First-principles data

At the r²SCAN+U level, swedenborgite Fe₄CaBaO₇ in Pna2₁ shows a largest atom-resolved magnetic moment of 3.69 μ_B, a spontaneous magnetization of 0.00 T and a lowest energy among non-FM spin configurations, referenced to FM of -117 meV per magnetic atom. According to r²SCAN+U, monoclinic iron phosphate has a largest atom-resolved magnetic moment of 3.90 μ_B, a spontaneous magnetization of 0.00 T and a lowest energy among non-FM spin configurations, referenced to FM of -29 meV per magnetic atom. Experiment gives FePO4 (Pnma) an ordered moment of 4.15 μB (for Fe, at 2 K, by neutron diffraction, on a powder). At the r²SCAN+U level, OsNiO$_4$ in Cmmm, No. 65 shows a largest atom-resolved magnetic moment of 1.63 μ_B, a spontaneous magnetization of 0.00 T and a lowest energy among non-FM spin configurations, referenced to FM of -28 meV per magnetic atom. At the DFT-r2SCAN level, IrFe$_5$ in P$\bar{6}$2m, No. 189 shows a largest atom-resolved magnetic moment of 2.99 μ_B, a spontaneous magnetization of 2.29 T, a magnitude of the spin polarization at the Fermi level of 53 % and a lowest energy among non-FM spin configurations, referenced to FM of 19 meV per magnetic atom. According to r²SCAN+U, FeScW2O8 in P-1 has a largest atom-resolved magnetic moment of 3.36 μ_B, a spontaneous magnetization of 0.00 T and a lowest energy among non-FM spin configurations, referenced to FM of -38 meV per magnetic atom. According to DFT-r2SCAN, AlFe$_5$Si$_4$ in P2$_1$2$_1$2$_1$, No. 19 has a largest atom-resolved magnetic moment of 1.56 μ_B, a spontaneous magnetization of 0.67 T, a magnitude of the spin polarization at the Fermi level of 69 % and a lowest energy among non-FM spin configurations, referenced to FM of 15 meV per magnetic atom. At the DFT-r2SCAN level, Ga$_2$Fe$_4$Tc$_2$C in P4/mmm, No. 123 shows a largest atom-resolved magnetic moment of 2.85 μ_B, a spontaneous magnetization of 1.27 T, a magnitude of the spin polarization at the Fermi level of 55 % and a lowest energy among non-FM spin configurations, referenced to FM of 38 meV per magnetic atom. At the DFT-r2SCAN level, GaCoFe in P$\bar{3}$m1, No. 164 shows a largest atom-resolved magnetic moment of 2.96 μ_B, a spontaneous magnetization of 1.27 T, a magnitude of the spin polarization at the Fermi level of 21 % and a lowest energy among non-FM spin configurations, referenced to FM of 51 meV per magnetic atom. At the r²SCAN+U+rVV10 level, VMg$_2$O$_3$ in P$\bar{3}$m1, No. 164 shows a largest atom-resolved magnetic moment of 2.16 μ_B, a spontaneous magnetization of 0.00 T and a lowest energy among non-FM spin configurations, referenced to FM of -283 meV per magnetic atom. According to DFT-r2SCAN, RuSnBa$_3$O$_7$ in Cmcm, No. 63 has a largest atom-resolved magnetic moment of 1.07 μ_B, a spontaneous magnetization of 0.00 T and a lowest energy among non-FM spin configurations, referenced to FM of -11 meV per magnetic atom. According to DFT-r2SCAN, Co$_{24}$Fe$_5$ in I$\bar{4}$3m, No. 217 has a largest atom-resolved magnetic moment of 3.14 μ_B, a spontaneous magnetization of 2.11 T, a magnitude of the spin polarization at the Fermi level of 73 % and a lowest energy among non-FM spin configurations, referenced to FM of 41.2 meV per magnetic atom. According to revTPSS, GaZnMn$_2$ in P4/mmm, No. 123 has a largest atom-resolved magnetic moment of 2.67 μ_B, a spontaneous magnetization of 1.21 T, a magnitude of the spin polarization at the Fermi level of 36 % and a lowest energy among non-FM spin configurations, referenced to FM of 66 meV per magnetic atom. At the DFT-r2SCAN level, CoFe$_6$Ge in P4/mmm, No. 123 shows a largest atom-resolved magnetic moment of 2.80 μ_B, a spontaneous magnetization of 2.18 T, a magnitude of the spin polarization at the Fermi level of 43 % and a lowest energy among non-FM spin configurations, referenced to FM of 144 meV per magnetic atom. At the r²SCAN+U level, O'3-sodium nickel oxide in C2/m, No. 12 shows a largest atom-resolved magnetic moment of 0.99 μ_B, a spontaneous magnetization of 0.00 T and a lowest energy among non-FM spin configurations, referenced to FM of -4 meV per magnetic atom. Measurements on it find an ordered moment of 1 μB (monoclinic Jahn-Teller distorted layered structure, powder, for Ni, neutron diffraction). At the r²SCAN+U level, WFeLaCaO$_6$ in P1, No. 1 shows a largest atom-resolved magnetic moment of 3.42 μ_B, a spontaneous magnetization of 0.00 T and a lowest energy among non-FM spin configurations, referenced to FM of -30 meV per magnetic atom. At the r²SCAN+U level, VK$_2$O$_3$ in Cmcm, No. 63 (remark: the magnetic order is undecided) shows a largest atom-resolved magnetic moment of 0.75 μ_B, a spontaneous magnetization of 0.13 T and a lowest energy among non-FM spin configurations, referenced to FM of 0.0 meV per magnetic atom. At the DFT-r2SCAN level, Ni$_2$CoTa in Amm2, No. 38 shows a largest atom-resolved magnetic moment of 0.67 μ_B, a spontaneous magnetization of 0.00 T, a magnitude of the spin polarization at the Fermi level of 0.00 % and a lowest energy among non-FM spin configurations, referenced to FM of -7 meV per magnetic atom. At the DFT-r2SCAN level, Ga$_8$Co$_3$Y$_3$ in Immm, No. 71 shows a largest atom-resolved magnetic moment of 1.74 μ_B, a spontaneous magnetization of 0.00 T, a magnitude of the spin polarization at the Fermi level of 0.00 % and a lowest energy among non-FM spin configurations, referenced to FM of -28 meV per magnetic atom. At the r²SCAN+U level, Al2VO5 in C2/c shows a largest atom-resolved magnetic moment of 0.80 μ_B, a spontaneous magnetization of 0.00 T and a lowest energy among non-FM spin configurations, referenced to FM of -2 meV per magnetic atom. According to DFT-r2SCAN, CoBe3 in Fm-3m (remark: the magnetic order is undecided) has a largest atom-resolved magnetic moment of 0.29 μ_B, a spontaneous magnetization of 0.00 T, a magnitude of the spin polarization at the Fermi level of 0.00 % and a lowest energy among non-FM spin configurations, referenced to FM of -1 meV per magnetic atom. According to r²SCAN+U, PdNiF$_6$ in R$\bar{3}$, No. 148 has a largest atom-resolved magnetic moment of 1.73 μ_B, a spontaneous magnetization of 0.25 T and a lowest energy among non-FM spin configurations, referenced to FM of 1 meV per magnetic atom. In experiments on PdNiF6 (R-3), the saturation moment per atom is 0.177 μB (LiSbF6 type, 4.2 K, magnetization vs 1/H). At the DFT-r2SCAN level, tetragonal Heusler SnFeRh$_2$ shows a largest atom-resolved magnetic moment of 3.38 μ_B, a spontaneous magnetization of 0.81 T, a magnitude of the spin polarization at the Fermi level of 8 % and a lowest energy among non-FM spin configurations, referenced to FM of 126.8 meV per magnetic atom. Experiment gives SnFeRh2 (I4/mmm) a saturation moment per atom of 0.925 μB. At the DFT-r2SCAN level, Fe3Zn5 in Cmmm shows a largest atom-resolved magnetic moment of 2.69 μ_B, a spontaneous magnetization of 0.83 T, a magnitude of the spin polarization at the Fermi level of 12 % and a lowest energy among non-FM spin configurations, referenced to FM of 33 meV per magnetic atom. At the r²SCAN+U level, V6O11 in P-1 shows a largest atom-resolved magnetic moment of 1.40 μ_B, a spontaneous magnetization of 0.542 T and a lowest energy among non-FM spin configurations, referenced to FM of 5 meV per magnetic atom.